Calculated properties

- double perovskite Ba₂ZnUO₆: HSE06+BSE (remark: doubtful) binding energy of the lowest Q = 0 exciton 1.171 eV
- Mn2Fe2Co3 [Cm]: MACE-MPA-0 (machine-learned potential) formation energy 0.08 eV/atom
- PtIn₂GeO₆ [R3, no. 146], +3.6% axial strain in the [0001] direction: r2SCAN E_strained − E_unstrained 5.853 meV per atom, σ_uniaxial (tensile > 0) 4.495 GPa
- LaYCu4Si4 [Cmmm]: HISS computed band gap 0.00 eV
- Fe₃CoNi₈ [Cmmm, no. 65], +1% biaxial strain parallel to (001): PBEsol+DMFT maximum long-time d-shell magnetic moment in the paramagnetic phase 2.473 μB, largest equal-time local magnetic moment of any d shell 2.713 μB
- FePdSb [P4/nmm]: r2SCAN volume per atom 17.1 A^3/atom
- NaSbS2 [C2/m], +1.5% biaxial strain in the (001) plane: r2SCAN computed band gap 0.57 eV [experiment: NaSbS2 (C2/c): optical gap 1.73 eV (at room temperature, by diffuse reflectance, on a powder)]
- TlYbBr3 [Pm-3m]: PBEsol ν_H 0.310
- Ru₅Mo₃ [P4/mmm, no. 123]: HSE06 volume per atom 14.5 A^3/atom
- C₆H₆AlIO₂ [P1̄, no. 2], under 0.5 GPa: rev-vdW-DF2 (remark: doubtful) harmonic average of the effective mass of holes over crystal directions 2.339 m_e
- tantalum dioxide (TaO₂) [Fm3̄m, no. 225]: MS2 near-Fermi-level density of states (DOS, window half-width ≈ 0.2 eV) 1.444 states/eV per atom, ⟨v_F⟩ 1.808 10⁵ m/s
- Ni₃AgCu₂Al₂ [Pmmm, no. 47]: PBEsol Debye temperature from elastic wave velocities 438.9 K
- Zr₃FeCu [Fmmm, no. 69]: PET-OMat-S (machine-learned potential) (remark: without LO-TO splitting) top zone-centre optical mode 260 cm^-1
- strontium orthovanadate (Sr₃V₂O₈) [C2/m, no. 12], same cell size and shape as Ca₃V₂O₈: HSE06+BSE binding energy of the lowest Q = 0 exciton 1.762 eV, lowest optically allowed excitonic transition energy 4.214 eV, real part of the complex refractive index at 589 nm with excitonic effects 2.023
- RhCu₇ [P6̄m2, no. 187], under 2.5 GPa: r2SCAN volume per atom 12.8 A^3/atom
- Sr₂TeSeV₄O₁₆ [C2/m, no. 12], ε = +1.5% along [100], all other strain components zero: HSE06 computed band gap 2.47 eV
- YTaN₂O [Ima2, no. 46]: MACE-MPA-0 (machine-learned potential) (remark: without LO-TO splitting) top zone-centre optical mode 897 cm^-1
- NbCr₃Al₂C₂ [P3m1, no. 156]: HSE06 volume per atom 11.6 A^3/atom
- Fe₃Cu₂ [P3̄m1, no. 164]: r2SCAN (remark: doubtful: it includes the strain energy of another functional's geometry) formation energy 0.50 eV/atom
- Hf₄CN [Cmmm, no. 65]: MN12-SX computed band gap 0.00 eV
- Fe₆Sc₂N [P4/mmm, no. 123], same cell size and shape as Fe₆Ga₂N: r2SCAN near-Fermi-level density of states (DOS, window half-width ≈ 0.2 eV) 0.512 states/eV per atom, spin polarization around the Fermi energy -56.32 %, highest spin magnetic moment among all atomic sites 2.469 μB
- ordered PbS₀.₂₅Se₀.₇₅ [Cmmm, no. 65]: HSE06 (remark: doubtful) harmonic average of the effective mass of holes over crystal directions 0.131 m_e
- In₂ZnN [Cmcm, no. 63]: r2SCAN volume per atom 16.9 A^3/atom
- TiAl₇ [Fm3̄m, no. 225], +1% biaxial strain parallel to (001): r2SCAN near-Fermi-level density of states (DOS, window half-width ≈ 0.2 eV) 0.606 states/eV per atom, E_strained − E_unstrained 1.472 meV per atom, average in-plane normal stress (+ tensile, − compressive) 1.474 GPa